Within DFT-LDA, Mn2FeAl (F-43m) (remark: doubtful) is found to have a calculated band gap E_g of 0.00 eV.
ScRuZn2 (I4/mmm) was studied in r²SCAN, where its phonon contribution to the basal-plane electrical resistivity at 300 K equals 13.86 uOhm cm, its e-ph resistivity at 300 K (I ∥ c) equals 19.47 uOhm cm, its e-ph coupling constant equals 0.313 and its 300 K electron mean free path equals 8.803 nm.
Within r²SCAN, SrAl2H2 (P-3m1) is found to have a density of states N(E) averaged over approximately E_F ± 0.2 eV of 0.049 states/eV per atom.
Rh2In2Sn (P-3m1) ((0001) in-plane biaxial strain of +1.5%) was studied in HSEsol, where its lowest Γ-point phonon frequency excluding acoustic modes (imaginary reported as negative) equals 108.6 cm^-1.
Within MACE-MPA-0 (machine-learned potential), D022 VAl3 (uniaxially strained by +0.8% along [100]) is found to have an atomic volume of 14.3 Å^3/atom.
Within HSE, TiCo2Al2 (I4/mmm) (at 2 GPa) (remark: doubtful: it relaxed to a cell whose proportions differ from the given one's by over 8%) is found to have a calculated band gap E_g of 0.00 eV.
SrCa2Cd (P4mm) was studied in GGA-PBEsol, where its bulk modulus B equals 21 GPa.
BeIn2SiN4 (I-42m) was studied in PET-OMAD-S (machine-learned potential), where its C44 equals 105.8 GPa, its Poisson's ratio ν_H in the Hill approximation equals 0.290, its polycrystalline longitudinal sound velocity equals 6.868 km/s, its speed of sound (shear waves, polycrystal) equals 3.735 km/s and its Debye temperature from elastic constants equals 547.5 K.
Within DFT-LDA, In2Ga2AlN5 (Imm2) (remark: doubtful: it includes the strain energy of another functional's geometry) is found to have an E_f of -0.70 eV/atom.
Within r²SCAN, RbScS2O8 (P-3m1) is found to have an E_f of -2.22 eV/atom.
Within vdW-DF-cx, PbLaKSeTe2 (Cmcm) is found to have a harmonic mean of the directional hole effective masses of 0.656 m_e.
Within GGA-PBEsol, Rb2AuCuSe2 (C2/m) (uniaxially strained by +2% along [100]) is found to have a low-frequency dielectric constant of 8.7.
Within HSEsol, antiperovskite Ti3AlC (uniaxially strained by +1.5% along [110]) is found to have a density of states N(E) averaged over approximately E_F ± 0.2 eV of 0.425 states/eV per atom, a strain-induced change in total energy of 2.672 meV atom⁻¹ and a uniaxial stress (+ tensile, − compressive) of 4.022 GPa.
TiMo2Nb3C3 (R3) was studied in MACE-MPA-0 (machine-learned potential), where its atomic volume equals 13.2 Å^3/atom.
BaPdInSn2 (I4mm) was studied in SG4, where its atomic volume equals 26.3 Å^3/atom.
Within rMS-RPBEl, Mg2ZnCdIn2 (P-4m2) is found to have a density of states N(E) averaged over approximately E_F ± 0.4 eV of 0.349 states/eV per atom.
delta′-NbN (P63/mmc) (-1.6% uniaxial strain along [0001]) was studied in GGA-PBEsol, where its lowest Γ-point phonon frequency excluding acoustic modes (imaginary reported as negative) equals 176.9 cm^-1, its phonon contribution to the basal-plane electrical resistivity at 300 K equals 14.31 uOhm cm, its e-ph resistivity at 300 K (I ∥ c) equals 11.52 uOhm cm, its e-ph coupling constant equals 0.195 and its 300 K electron mean free path equals 15.48 nm. When unstrained NbN (Fm-3m) is measured, the electron–phonon coupling constant is 0.906 (by McMillan's formula). When unstrained NbN (cubic, Fm-3m) is measured, the resistivity is 58 μΩ cm. When unstrained NbN (fcc, Fm-3m) is measured, the resistivity is 78 μΩ cm.
Within GGA-PBEsol, Li5Pt (P4/mmm) is found to have a lowest Γ-point phonon frequency excluding acoustic modes (imaginary reported as negative) of 99.80 cm^-1.
Within r²SCAN, LaYO3 (P-3m1) (at 7.5 GPa) is found to have a lattice parameter a of 3.759 Å, a cell parameter along the c axis of 11.61 Å, a ρ_calc of 6.447 g/cm^3, an average nearest-neighbor distance ⟨d_NN⟩ of 2.317 Å, a d_min(O–first shell) of 2.229 Å and a maximum distance from O to its first-shell neighbors of 3.088 Å.
IrAg2Cu3 (P2/m) was studied in RPA@r2SCAN, where its E_f equals 0.17 eV/atom.
FePt (Fddd) was studied in PBEsol+DMFT, where its largest screened d-shell local moment in the paramagnetic phase equals 2.636 μ_B and its max. d-shell μ_inst equals 2.851 μ_B.
Within PET-MAD-S 1.6 (machine-learned potential), Ga3Al2P2Bi3 (R3m) is found to have an atomic volume of 27.2 Å^3/atom.
CuSeO3 (P-1) was studied in r2SCAN+D3(BJ) (remark: not the ground state; doubtful), where its lattice parameter a equals 3.868 Å.
Within r²SCAN, MgZr2Rh (P4mm) (uniaxially strained by +0.5% along [110]) (remark: without LO-TO splitting) is found to have a highest Γ-point phonon frequency of 284 cm^-1.